Calculated properties

crystal; space group; system; lab value; functional; remark; result
tetragonal Ir2Pt2AlAs; P4mm, No. 99; -; -; PET-MAD-S 1.6 (machine-learned potential); -; E_form -0.28 eV/atom
hexagonal Be3In; P-6m2, No. 187; -; -; AM05; -; density of electronic states g(E) within roughly 0.2 eV on either side of the Fermi level 0.314 states/eV per atom
orthorhombic ordered In0.5Ga0.5N; Pmn2_1, No. 31; under biaxial strain of -2% in the (001) plane; -; PBE; -; electron band mass 0.06 m0
hexagonal NbSeTe; P-6m2, No. 187; -; -; rev-vdW-DF2; -; mean atomic volume 24.2 Å^3/atom
monoclinic GeSi2; C2/m, No. 12; ε_biax = +3% in the (001) plane, all other strains zero; -; HSE06; -; calculated smallest direct gap 1.715 eV
cubic HfCo2; Fd-3m, No. 227; under biaxial strain of -1.5% in the (001) plane; -; PBEsol; -; "mass density 12.79 g/cm^3; mean nearest-neighbour (NN) spacing 2.503 Å; minimum first-shell coordination distance d_min of Co 2.364 Å; distance from cobalt to the furthest atom in its first coordination sphere 2.399 Å; ε_⊥ (normal to the (001) plane) 1.380 %"
orthorhombic Li2GaAlO4; C222_1, No. 20; -; -; SevenNet-0+D3(BJ) (machine-learned potential); -; bulk modulus 92 GPa
orthorhombic ordered W0.5Mo0.5C; Pmm2, No. 25; -; -; PBE; -; "density of electronic states g(E) within roughly 0.2 eV on either side of the Fermi level 0.191 states/eV per atom; mean magnitude of the group velocity on the Fermi surface 4.931 10⁵ m/s"
monoclinic GeSiAs2O; Cc, No. 9; under biaxial strain of -1.2% in the (100) plane; -; PBEsol; -; electron band mass 0.32 m0
Pb3ZrTi2O9; Cm; -0.5% biaxial strain in the (001) plane; -; WC; -; direction-averaged hole mass m_h (harmonic mean) 0.514 m0
diamond-structure Si; -; at 8 gigapascals; Si (Fd-3m) at ambient pressure: volume = 20.02 Å³/atom (300 K, diffraction); PBE; -; mean atomic volume 18.9 Å^3/atom
tetragonal WAs2; I4/mmm, No. 139; -; -; PBE+D3(BJ); -; mean atomic volume 17.4 Å^3/atom
hexagonal YPt5; P6/mmm, No. 191; -; -; RPBE; -; E_form -0.69 eV/atom
GeSi3; P2/m; -1.6% biaxial strain in the (100) plane; -; Tersoff (force field); -; lowest optical phonon frequency at Γ (imaginary shown as negative) 136.9 cm^-1
hexagonal ScMg2Se3F; P-6m2, No. 187; under biaxial strain of +1.5% in the (0001) plane; -; rSCAN; -; mean atomic volume 18.7 Å^3/atom
GeSi5N8; Pm; -3.6% biaxial strain in the (001) plane; -; GFN1-xTB (tight binding); -; mean atomic volume 11.1 Å^3/atom
monoclinic La11Co4Ge6; C2/m, No. 12; -; -; PBE; -; E_form -0.59 eV/atom
hexagonal Au2AgSn; P-6m2, No. 187; under biaxial strain of +0.8% in the (0001) plane; -; r2SCAN; -; "density of electronic states g(E) within roughly 0.2 eV on either side of the Fermi level 0.501 states/eV per atom; mean magnitude of the group velocity on the Fermi surface 7.697 10⁵ m/s; E(ε) − E(0) 0.782 meV per atom; half-trace of the in-plane stress tensor (compression negative) 0.725 GPa"
monoclinic ZrSi5C5Sn; Cm, No. 8; -; -; MACE-MPA-0 (machine-learned potential); -; bulk modulus 144 GPa
cubic ordered Sn0.25Si0.75C; P-43m, No. 215; under biaxial strain of +1% in the (111) plane; -; mBJ+SOC; -; direction-averaged hole mass m_h (harmonic mean) 0.693 m0
rhombohedral Ta2Nb2WC5; R-3m, No. 166; -; -; PBE; -; mean atomic volume 11.1 Å^3/atom
cubic FeIrMn2; Fm-3m, No. 225; under uniaxial strain of -1% in the [001] direction; -; SevenNet-l3i5 (machine-learned potential); -; "E(ε) − E(0) 0.672 meV per atom; uniaxial stress (tension positive) -1.667 GPa"
orthorhombic HfZr2N3; Cmmm, No. 65; -; -; PET-OMat-S (machine-learned potential); -; "G_Hill 131.7 GPa; E_Hill 334.9 GPa; Γ-point frequency of the computational cell's topmost phonon branch 486.5 cm^-1; ΔE relative to the Cmcm configuration 2.154 meV per atom; Voigt-Reuss-Hill Poisson ratio ν_VRH 0.271; polycrystalline longitudinal elastic wave velocity v_l 6.712 km s⁻¹"
SnO; -; isolated sheet; -; PBE; without LO-TO splitting; maximum zone-center phonon frequency (no LO-TO splitting) 508 cm^-1